{"compound": "bct In (110) deposited on cubic CaTe (100)", "method": "r2SCAN+rVV10 with HSE06 band edges", "remark": "this method failed a lab check: a barrier's change between two metals on one substrate", "n-type SBH [eV]": 0.958, "p-type SBH [eV]": 1.07}
{"compound": "Fm-3m Al(110) on P21/c TlAsS2(001)", "method": "r2SCAN+rVV10 with HSE06 band edges", "remark": "this method failed a lab check: a barrier's change between two metals on one substrate", "n-type SBH [eV]": 0.969, "p-type SBH [eV]": 1.19}
{"compound": "orthorhombic Sb2S3 (100) covered by cubic LaS (100)", "method": "r2SCAN+rVV10", "d_min (film–substrate) [Å]": 2.71, "interfacial dipole shift [eV]": -2.49}
{"compound": "fcc Cu (111) deposited on orthorhombic KAuO2 (011)", "method": "r2SCAN+rVV10 with HSE06 band edges", "remark": "this method failed a lab check: a barrier's change between two metals on one substrate", "n-type SBH [eV]": 0.912, "p-type SBH [eV]": 1.99}
{"compound": "tetragonal Ca2ZnN2 (001) covered by tetragonal SnO (001)", "method": "r2SCAN+rVV10", "W_sep [J/m^2]": 0.378, "d_min (film–substrate) [Å]": 3.54, "interfacial dipole shift [eV]": 1.57}
{"compound": "Zn3Al2Te6", "space_group": "R3", "method": "an optimally tuned hybrid (PBE-based)", "optimally tuned αSR [%]": 35.4, "second central moment of the Wannier function used in the tuning procedure [Å²]": 3.41}
{"compound": "cubic Lu2Ti2O7 (100) covered by orthorhombic Y4C5 (110)", "method": "r2SCAN+rVV10", "d_min (film–substrate) [Å]": 2.16, "interfacial dipole shift [eV]": -1.63}
{"compound": "tetragonal PbTiO3 (100) covered by trigonal HfSe2 (0001)", "method": "r2SCAN+rVV10", "W_sep [J/m^2]": 0.372, "d_min (film–substrate) [Å]": 3.03, "interfacial dipole shift [eV]": -0.0394}
{"compound": "NiAs-type TiSb", "method": "r2SCAN", "remark": "the magnetic order is undecided", "maximum magnetic moment on an individual atom [Bohr magnetons]": 0.31, "saturation magnetisation μ_0M_s [T]": 0.00, "absolute DOS spin polarization at EF [%]": 0.00, "ferromagnetic stabilization energy relative to the lowest competing magnetic order [meV per magnetic atom]": -2}
{"compound": "hexagonal BN (0001) covered by hexagonal CrSb (10-11), coincidence cell 2", "method": "r2SCAN+rVV10", "remark": "this method failed a lab check: work of separation", "W_sep [J/m^2]": 0.510}
{"compound": "orthorhombic Sb2S3 (100)/cubic GaAs (100) interface, coincidence cell 2", "method": "r2SCAN+rVV10 with HSE06 band edges", "hole barrier from Sb2S3 into GaAs [eV]": -1.47, "electron barrier from GaAs into Sb2S3 [eV]": -0.995}
{"compound": "P21/m HfSe3(001) on F-43m ErNiSb(110)", "method": "r2SCAN+rVV10 with HSE06 band edges", "remark": "4f levels left out", "hole barrier from HfSe3 into ErNiSb [eV]": -0.854, "electron barrier from ErNiSb into HfSe3 [eV]": -0.425}
{"compound": "orthorhombic GaO2H (100)/rhombohedral Bi2Te2S (0001) interface", "method": "r2SCAN+rVV10 with HSE06 band edges", "hole barrier from GaO2H into Bi2Te2S [eV]": -3.44, "electron barrier from Bi2Te2S into GaO2H [eV]": 1.85}
{"compound": "P63/mmc InSe(0001) on R-3m Sr3P2O8(0001)", "method": "r2SCAN+rVV10 with HSE06 band edges", "hole barrier from InSe into Sr3P2O8 [eV]": 0.0629, "electron barrier from Sr3P2O8 into InSe [eV]": -6.35}
{"compound": "RhGe on Si(111)", "method": "r2SCAN", "interfacial energy [J/m^2]": -0.138}
{"compound": "hexagonal perovskite Ba5Ta4O15 (0001) covered by face-centered cubic Al (111)", "method": "r2SCAN+rVV10", "d_min (film–substrate) [Å]": 1.91, "interfacial dipole shift [eV]": 2.26}
{"compound": "tetragonal RbAgO (101) covered by tetragonal TiAl (101)", "method": "r2SCAN+rVV10", "d_min (film–substrate) [Å]": 1.93, "interfacial dipole shift [eV]": 3.19}
{"compound": "cubic CaO (100)/orthorhombic La3TaO7 (100) interface", "method": "r2SCAN+rVV10 with HSE06 band edges", "hole barrier from CaO into La3TaO7 [eV]": -0.0884, "electron barrier from La3TaO7 into CaO [eV]": 0.296}
{"compound": "cubic Si (110) covered by orthorhombic PrScO3 (100)", "method": "r2SCAN+rVV10", "W_sep [J/m^2]": 1.94, "d_min (film–substrate) [Å]": 1.73, "interfacial dipole shift [eV]": -1.77}
{"compound": "MnB2", "space_group": "P6/mmm", "system": "no spin", "method": "r2SCAN", "mean atomic volume [Å³ per atom]": 7.3, "observed": "MnB2 (P6/mmm): volume = 7.93 Å³/atom (diffraction)"}
{"compound": "cubic Mg2Si (110)/tetragonal CuGaS2 (110) interface", "method": "r2SCAN+rVV10 with HSE06 band edges", "hole barrier from Mg2Si into CuGaS2 [eV]": 1.15, "electron barrier from CuGaS2 into Mg2Si [eV]": -0.497}
{"compound": "R-3c LaAlO3(11-20) on P-4m2 CdZnTe2(100) [zincblende (110)], fit 2", "method": "r2SCAN+rVV10", "W_sep [J/m^2]": 0.718, "d_min (film–substrate) [Å]": 1.95, "interfacial dipole shift [eV]": -0.908}
{"compound": "tetragonal Ba2SnO4 (001)/cubic GaAs (100) interface", "method": "r2SCAN+rVV10 with HSE06 band edges", "hole barrier from Ba2SnO4 into GaAs [eV]": -3.04, "electron barrier from GaAs into Ba2SnO4 [eV]": 0.0773}
{"compound": "trirutile-type Bi2MgO6 (110) covered by bct In (110)", "method": "r2SCAN+rVV10", "remark": "this method failed a lab check: work of separation", "W_sep [J/m^2]": 4.06}